First-principles data

A neutral Ga vacancy (site 2 of 4) in La2Au3Ga5 (P-4m2) (30-atom cell, from the pure elements) was studied in WC (remark: doubtful: it includes the strain energy of another functional's geometry), where its defect formation energy equals 1.02 eV. Within PET-OMat-S+D3(BJ) (machine-learned potential), Hg2Ag4Ge2TeS3Se4 (P1) is found to have a bulk modulus of 45 GPa. Neutral antisite germanium on the iridium sublattice (6-fold site) in Ir7Ti4Ge6 (Im-3m) (34-atom simulation cell) was studied in DFT-r2SCAN, where its density of states within about 0.4 eV of the Fermi level equals 0.669 states/eV per atom. Within DFT-PBEsol, the (010) facet of Ta5ZrC6 (Cmmm) (6.7 Å slab) is found to have a work function of 3.59 eV. Hg2CdMg2Te5 (C222) was studied in mTASK, where its hole mass (harmonic mean over directions) equals 0.307 m_e. The (110) surface of Mg3Y2Sc (P4/mmm) (5.2 Å film) was studied in DFT-PBEsol, where its computed band gap equals 0.00 eV. Within RPA@r2SCAN, RhSrBaH5 (Imm2) is found to have an energy of mixing from Sr2RhH5 and Ba2RhH5 in the I4mm structure of 12.44 meV/atom. Within DFT-PBEsol, platinum replacing palladium (site 1 of 3) in Pd5Ca6 (C2/m) (site fraction 1/15) is found to have a density of states within about 0.4 eV of the Fermi level of 0.382 states/eV per atom. A neutral Li interstitial in GaGe2Sb (I-42d) (32-atom cell) was studied in OFR2, where its density of states within about 0.4 eV of the Fermi level equals 0.207 states/eV per atom. Within DFT-PBEsol, In3NAsSb (Cm) is found to have a density of states within about 0.4 eV of the Fermi level of 0.196 states/eV per atom. Within DFT-HSE06, the (100) facet of Ni2MnW (I4/mmm) (7.1 Å slab) is found to have a density of states within about 0.2 eV of the Fermi level of 0.355 states/eV per atom, a spin polarisation near the Fermi level of -35.65 % and a largest spin moment on one atom of 4.358 μB. SnMn3C (Cmcm) was studied in SevenNet-l3i5 (machine-learned potential), where its shear modulus (Hill average) equals 60.79 GPa, its Young's modulus (Hill average) equals 161.9 GPa, its highest zone-centre vibration of the computed cell equals 650.0 cm⁻¹, its Poisson's ratio (Hill average) equals 0.332, its longitudinal speed of sound in a polycrystal equals 5.534 km/s and its transverse speed of sound in a polycrystal equals 2.775 km/s. Within evGW0@r2SCAN, In2CdSiAs4 (I-42m) is found to have a computed band gap of 0.97 eV. AlCo2Si2 (P-3m1) was studied in WC, where its density of states within about 0.4 eV of the Fermi level equals 0.330 states/eV per atom. Sc6Sb3AsSe2 (C2/m) was studied in MGGAC, where its density of states within about 0.4 eV of the Fermi level equals 0.360 states/eV per atom. The (100) surface of Co2AgCu (I4/mmm) (5.3 Å film) was studied in DFT-PBEsol, where its surface energy equals 1.93 J/m². When PrVO3 (P21/c) is measured, the ordered moment is 1.62 μB (single crystal, for Pr, 10 K, single-crystal neutron diffraction). PrVO3 (Pm-3m) was studied in MS-PBEl, where its density of states within about 0.4 eV of the Fermi level equals 0.845 states/eV per atom, its spin polarisation near the Fermi level equals 99.57 % and its largest spin moment on one atom equals 2.143 μB. The (10-10) surface of Pd2Cu7 (P-31m) (7.8 Å film) was studied in TM, where its density of states within about 0.2 eV of the Fermi level equals 0.386 states/eV per atom. Nitrogen replacing carbon in Mn23C6 (Fm-3m) (site fraction 1/6) was studied in DFT-PBEsol (remark: doubtful), where its density of states within about 0.4 eV of the Fermi level equals 1.103 states/eV per atom, its spin polarisation near the Fermi level equals 5.29 %, its net spin moment of the cell equals 11.17 μB and its largest spin moment on one atom equals 1.876 μB. Within DFT-HSE06, a (11-20) thin film of RhKF6 (approx. thickness 8 Å, Cl instead of the outermost F) is found to have an electron affinity of 6.71 eV. The (110) facet of Ni2Pt2CoMn (P2/m) (13.7 Å slab) was studied in DFT-PBEsol, where its density of states within about 0.2 eV of the Fermi level equals 1.202 states/eV per atom, its spin polarisation near the Fermi level equals -14.19 % and its largest spin moment on one atom equals 3.528 μB. The (001) facet of monoclinic indium tantalate (5.2 Å slab) was studied in MACE-MPA-0+D3(BJ) (machine-learned potential), where its surface energy equals 1.38 J/m². Within DFT-PBEsol, boron replacing carbon (site 3 of 5) in Si6C5Ge (Pm) (site fraction 1/10) is found to have a density of states within about 0.4 eV of the Fermi level of 0.058 states/eV per atom. Within DFT-HSE06, a neutral As-on-Al antisite (site 2 of 2) in Ga2Al3As5 (C2) (40-atom cell) is found to have a computed gap between filled and empty levels of 0.909 eV.